Simulation summary

compound & symmetry & case & functional & remark & highest optical phonon frequency at Γ [cm-1] & experiment \\
\hline
Cd2ZnSeTe2 & P3m1 & - & Stillinger-Weber (force field) & without LO-TO splitting & 292 & - \\
O₅SbTa & I4mm, No. 107 & - & PET-OMat-S (machine-learned potential) & without LO-TO splitting & 986 & - \\
SrCl2 & Pnnm & - & SevenNet-0 (machine-learned potential) & doubtful; without LO-TO splitting & 217 & - \\
SiGe & P-6m2 & +2.4% biaxial strain in the (10-10) plane & CHGNet 0.3.0 (machine-learned potential) & without LO-TO splitting & 351 & Si0.5Ge0.5 (diamond-type random alloy, Fd-3m): highest zone-centre phonon 490 cm⁻¹ (film, 300 K, Raman scattering) \\
HfZrSe4 & P-3m1 & +1.2% shear strain between [1-100] and [11-20] & PBE+D3(BJ) & without LO-TO splitting & 259 & - \\
Hg₅Se₂Te₃ & I-4m2, No. 119 & - & Stillinger-Weber (force field) & without LO-TO splitting & 204 & - \\
InN₂Sc & P-4m2, No. 115 & in the InGaN₂ lattice & GGA-PBE & without LO-TO splitting & 658 & - \\
Al₄SSe₂Te & P3m1, No. 156 & - & PBE+D3(BJ) & without LO-TO splitting & 460 & - \\
C₂GeSi & P-6m2, No. 187 & (10-10)-plane biaxial strain: -2.25% & GFN1-xTB (tight binding) & without LO-TO splitting & 914 & - \\
MgO₄Zn₃ & R3m, No. 160 & - & GGA-PBEsol & without LO-TO splitting & 596 & - \\
tetragonal lead(II) titanate & - & (110)-plane biaxial strain: +3% & GGA-PBEsol & without LO-TO splitting & 692 & unstrained PbTiO3 (tetragonal, P4mm): highest zone-centre phonon 794 cm⁻¹ (single crystal, A1(LO3) mode, Raman) \\
PtCoAl4 & P4/mmm & - & GGA-PBEsol & without LO-TO splitting & 412 & - \\
SiSn & P6₃mc, No. 186 & (0001)-plane biaxial strain: +1% & optB88-vdW & without LO-TO splitting & 330 & - \\
CsMg₈Y & C2/m, No. 12 & - & PET-OMat-S (machine-learned potential) & without LO-TO splitting & 255 & - \\
MgO₃Zn₂ & P3m1, No. 156 & (0001)-plane biaxial strain: +1.5% & GGA-PBE & without LO-TO splitting & 554 & - \\
Sr2Ca2Sb2O & Imm2 & - & r²SCAN & without LO-TO splitting & 353 & - \\